First-principles data

ilmenite-type TiNiO3 by PBE+D3 (remark: D3 may have made this false) => volume 10.0 Å³ per atom [observed: volume = 10.08 Å³/atom (diffraction)]